compound & space group & system & method & remark & result & measured \\
\hline
In$_{3}$GaTe$_{2}$SeS & Cm, no. 8 & - & r²SCAN+D3(BJ) & - & orientationally averaged effective hole mass (harmonic average) 0.311 m_e; highest Γ-point phonon frequency of the simulation cell 287.4 cm-1; energy of mixing ΔE$_{mix}$ (reference states: In$_{3}$GaTe$_{2}$Se$_{2}$ and In$_{3}$GaTe$_{2}$S$_{2}$, both in space group Cm) -2.512 meV atom⁻¹ & - \\
YZrAl$_{6}$ & P$\bar{6}$m2, no. 187 & - & PET-OMat-S (machine-learned potential) & - & bulk modulus B$_{0}$ 83 GPa & - \\
ditungsten boride & I4/mcm, no. 140 & [100] axis strained by +4.5%, remaining dimensions unchanged & hybrid DFT (HSE06) & without LO-TO splitting & ω$_{max}$(Γ) 566 cm-1 & - \\
C15 TaCr$_{2}$ & - & - & GAM & - & V/N 14 Å3/atom & TaCr2 (P63/mmc): volume 14.11 Å³/atom (diffraction) \\